Computed values

WCoB (P-62m) | r2SCAN+rVV10 | volume: 10.1 Å^3/atom [measured: WCoB (Pnma): volume 10.20 Å³/atom (diffraction)]
LiMgVF6 (P42nm) | r2SCAN+U | volume: 10.8 Å^3/atom
LiBiS2 (P2/m) | DFT-PBE | volume: 23.8 Å^3/atom
LiLaSiS4 (I-4) | DFT-r2SCAN | volume: 22.0 Å^3/atom
Cs2TiSiO5 (C2) | DFT-r2SCAN | volume: 20.2 Å^3/atom
Rb3Au7 (Cmmm) | DFT-PBE | volume: 28.6 Å^3/atom [measured: volume 26.89 Å³/atom (diffraction)]
calcium bromide chloride (P21/c) | DFT-PBE | volume: 35.9 Å^3/atom
Ca5TeSe4 (I4/mmm) | vdW-DF-cx | volume: 26.7 Å^3/atom
LaTh2PS4 (P212121) | r2SCAN+rVV10 | volume: 23.6 Å^3/atom
ThRu3Be2 (P6/mmm) | DFT-PBEsol | volume: 14.5 Å^3/atom
K3Be4As4 (P-6m2) | DFT-r2SCAN | volume: 24.5 Å^3/atom
Zr2IBr3 (Pm) | r2SCAN+rVV10 | volume: 26.5 Å^3/atom
tungsten disulfide (Pm) | DFT-PBE | volume: 22.4 Å^3/atom [measured: WS2 (R3m): volume 17.74 Å³/atom (diffraction)]
LiFeVO4 (Imma) | DFT-r2SCAN | volume: 10.0 Å^3/atom
ErPt2Si2 (P4/nmm) | DFT-r2SCAN | volume: 16.9 Å^3/atom
NaScSe2 (R-3m) | DFT-r2SCAN | volume: 23.0 Å^3/atom
cobalt sulfarsenide (P213) | DFT-PBE | volume: 14.5 Å^3/atom [measured: CoAsS (Pca21): volume 14.49 Å³/atom (diffraction)]
LuMgPt (P-62m) | DFT-r2SCAN | volume: 20.2 Å^3/atom
ReMnSi (P-62m) | DFT-r2SCAN | volume: 13.6 Å^3/atom
MnNiAs (P63mc) | DFT-PBE | volume: 14.6 Å^3/atom
Li3Sc2Zr2S8 (P-3m1) | DFT-r2SCAN | volume: 19.0 Å^3/atom
Na3ScTiS5 (Cm) | vdW-DF3-opt2 | volume: 19.3 Å^3/atom
Pd2OF2 (C2/c) | DFT-r2SCAN | volume: 14.4 Å^3/atom
RbAc2GaS5 (I4/mcm) | DFT-r2SCAN | volume: 26.7 Å^3/atom